TaNb4Ge3 (C2/c), neutral Nb-on-Ta antisite defect (NbTa), 32-atom simulation cell; DFT-r2SCAN; density of states within about 0.4 eV of the Fermi level 0.514 states/eV per atom
Zr2O (P-3m1); DFT-r2SCAN; density of states within about 0.4 eV of the Fermi level 0.316 states/eV per atom
Sc4Ag2ZnGa (R-3m), Ta incorporated on the Sc sublattice (TaSc) (next to 4 Ag, 3 Ga and 1 Zn), substituted fraction x = 1/16; DFT-r2SCAN; lattice constant a 4.751 Å; lattice constant c 23.50 Å; mean distance from the doped site to its 8 nearest neighbours 2.904 Å; change in volume per atom -1.172 %
Sc2NbZn (P4/mmm), neutral Nb-on-Sc antisite defect (NbSc), 32-atom host supercell, chemical potentials taken from the elemental phases; DFT-HSE06 (remark: doubtful: it includes the strain energy of another functional's geometry); defect formation energy 0.54 eV
Nb2WSi6 (C222), neutral vacancy on the Nb sublattice (VNb), 36-atom simulation cell; DFT-PBEsol; density of states within about 0.4 eV of the Fermi level 0.299 states/eV per atom
mitrofanovite Pt3Te4 (R-3m), (11-20) surface, 4.0 Å film; DFT-PBEsol; calculated band gap 0.00 eV; vs lab value: bulk Pt3Te4 (trigonal layered mitrofanovite, R-3m): band gap 0 eV (metallic, no gap)
Nb3TeI7 (P3m1), nanosheet, N = 3 layers; HSE12s (remark: doubtful); electron affinity 3.90 eV
Sc6Te3SeS2 (C2/m), neutral vacancy on the Te sublattice (VTe) (site 1 of 2), 36-atom host supercell, chemical potentials taken from the elemental phases; DFT-PBEsol; defect formation energy 3.21 eV